formula, symmetry, system, theory, remark, result, experimental value
InLa2Si2, Pbam, c < a < b setting, DFT-r2SCAN, -, unit cell dimension a 7.708 Å; cell length b 14.976 Å; unit-cell edge length c 4.442 Å, "a = 7.62, b = 14.944, c = 4.421 Å (single crystal, single-crystal XRD, on the paper's own axes)"
"AlN, layered hexagonal, buckling suppressed by constraint, In dopant on 33.3% of cation sites", -, "in-plane cell vectors of the wurtzite phase's (0001) plane scaled by +1% biaxial strain, one special quasi-random Al32In16N48 cell", DFT (LDA), not checked against measurements, a-axis length 3.252 Å; unit-cell edge c 4.767 Å, -
anatase TiO2 with 1 Sc for Ti and 1 interstitial H in 8 formula units, -, "lowest arrangement found, stress-free, space group Cm, the ideal anatase cell's axes a ≤ b", r²SCAN+rVV10, not checked against measurements, "unit-cell dimension a 3.796 Å; b-axis length 3.806 Å; cell parameter along the c axis 9.665 Å; volume per formula unit 34.91 Å³; largest deviation of α, β or γ from 90° 0.2 degrees", -
polar orthorhombic (Pca21) Hf0.5Zr0.5O2 with Ti on 9.38% of the cation sites, -, "fully relaxed Zr15Hf14Ti3O64 supercell, one special quasi-random structure", DFT-r2SCAN, not checked against measurements, a-axis length 5.279 Å; b-axis lattice constant 5.022 Å; unit-cell edge c 5.063 Å, -
TiO2 (rutile), -, "(100) film strained 25% of the way to the lattice of RuO2, space group Pnnm, the ideal rutile cell's axes", r²SCAN+rVV10, not checked against measurements; its symmetry isn't settled, unit-cell dimension a 4.570 Å; b-axis length 4.554 Å; cell parameter along the c axis 2.989 Å; volume per formula unit 31.11 Å³, -
charge-compensated Gd/Ti co-doped polar orthorhombic ZrO2 (Pca2_1) with Gd on 6.25% and Ti on 3.12% of cation sites and vacancies on 1.56% of O sites, -, "fully relaxed Zr29Gd2TiO63 supercell, one special quasi-random structure", DFT (LDA), not checked against measurements, a-axis length 5.210 Å; b-axis lattice constant 5.042 Å; unit-cell edge c 5.060 Å, -
wurtzite AlN with 16.7% Zn and 16.7% Ti on the cation sublattice, -, "(0001) film, equibiaxial strain -2%, one SQS realization, cell contents Al32Zn8Ti8N48", r²SCAN+rVV10, not checked against measurements, a-axis length 3.100 Å; unit-cell edge c 5.108 Å, -
layered hexagonal (held flat) Al0.75Sc0.25N with Ti on 12.5% of the cation sites and compensating vacancies on 4.17% of the cation sites, -, "stress-free, one quasi-random Al28Sc12Ti6N48 cell", r²SCAN+rVV10, not checked against measurements, a-axis length 3.418 Å; unit-cell edge c 4.278 Å, -
Mo, Im-3m, -, RPBE, -, unit cell dimension a 3.176 Å, a = 3.15 Å
rock salt AlN with Mg on 25% of the cation sites and Hf on 25% of the cation sites, -, "stress-free, one quasi-random Al24Mg12Hf12N48 cell", DFT (LDA), not checked against measurements, a-axis length 4.238 Å, -
Sn-alloyed BaTiO3 perovskite with 4 Sn on the Ti sublattice per 8 formula units, -, "single SQS, fully relaxed, space group Cc, pseudocubic a ≤ b ≤ c", DFT (LDA), not checked against measurements, unit-cell dimension a 4.016 Å; b-axis length 4.022 Å; cell parameter along the c axis 4.022 Å; volume per formula unit 64.96 Å³; average cation–anion–cation bond angle between linked octahedra 176.8 degrees, -
"Li-V codoped zincblende AlN with 16.7% and 16.7% of the cations replaced, respectively", -, "fully relaxed Al32Li8V8N48 supercell, one special quasi-random structure", r²SCAN+rVV10, not checked against measurements; an electronic state is unsure, a-axis length 4.402 Å, -